compound	space group	system	functional	remark	result	measured
Cu2BeI4	I-42m, #121	-	GFN1-xTB (tight binding)	-	elastic modulus C13 22.17 GPa; elastic modulus C33 45.36 GPa; elastic modulus C44 20.06 GPa; Poisson's ratio (Voigt–Reuss–Hill average) 0.270; longitudinal wave velocity of the polycrystalline aggregate 3.008 km/s; transverse sound velocity v_t of the polycrystalline aggregate 1.688 km/s	-
ferruccite (sodium tetrafluoroborate)	Cmcm, #63	at 4.5 GPa	HSE06	-	V/N 10.8 Å3/atom	NaBF4 (Cmcm) at ambient pressure: volume 12.11 Å³/atom (diffraction)
BiMn3I3	Pm, #6	-	r²SCAN	not the ground state; doubtful: it relaxed to a cell whose proportions differ from the given one's by over 8%	θ_D from the mean sound velocity 110.6 K	-
GaCuCl4	I-4, #82	-	LDA	doubtful: it relaxed to a cell whose proportions differ from the given one's by over 8%	V/N 21.9 Å3/atom	GaCuCl4 (P-42c): volume 24.90 Å³/atom (288 K, diffraction)
Ir7Fe	Fm-3m, #225	at 20 GPa	r²SCAN	not the ground state; doubtful	mean density of states in a window of roughly ±0.2 eV centred on E_F 0.684 states/eV per atom	-
sodium manganese dioxide (NaMnO2)	P2/c, #13	-	PBEsol+DMFT	-	largest long-lived d-shell local moment in the paramagnetic state 3.885 μ_B; maximum instantaneous local moment of a d shell 3.966 μ_B	-
InCu2Sb2	P-3m1, #164	-	r2SCAN+SOC	-	V/N 22.2 Å3/atom	-
InGa2Al3As6	P3m1	-	HSE06	without LO-TO splitting	ω_max(Γ) 384 cm-1	-
ZrHf3CN3	Pm-3m, #221	-	PBEsol	-	Poisson's ratio (Voigt–Reuss–Hill average) 0.230; longitudinal wave velocity of the polycrystalline aggregate 6.520 km/s; transverse sound velocity v_t of the polycrystalline aggregate 3.859 km/s; θ_D from the mean sound velocity 560.5 K	-
Al3Rh2Mn	P4/mmm, #123	+3% biaxial strain in the (110) plane	MS1	-	mean density of states in a window of roughly ±0.2 eV centred on E_F 0.317 states/eV per atom; spin polarization around the Fermi energy 11.72 %; highest spin magnetic moment among all atomic sites 2.246 μ_B; strain energy per atom 15.81 meV atom⁻¹; half-trace of the in-plane stress tensor (compression negative) 7.053 GPa	-
Cs2ZnCl3F2	Amm2	-	HSE06	-	formation energy from the elements -1.76 eV atom⁻¹	-
Ti3N	Cmmm	-	HSE06	-	mean density of states in a window of roughly ±0.2 eV centred on E_F 0.377 states/eV per atom; average band velocity magnitude at E_F 4.119 10⁵ m/s	-
La4SeS3Cl4	Pm, #6	-	PBEsol	-	effective mass of electrons 0.76 m_0	-
Zn3HgMgSe5	R3m, #160	-	PBEsol	-	B_0 57 GPa	-
BaTiMnP2O	Pmmm	on the lattice of BaTiMnAs2O	r²SCAN	-	mean distance to the closest neighbouring atom 2.446 Å; ⟨d_NN⟩ (P site, 4-fold coordination) 2.611 Å	-
PtRhMnSc	F-43m, #216	-	MS2	-	total magnetic moment per atom 1.20 Bohr magnetons per atom	-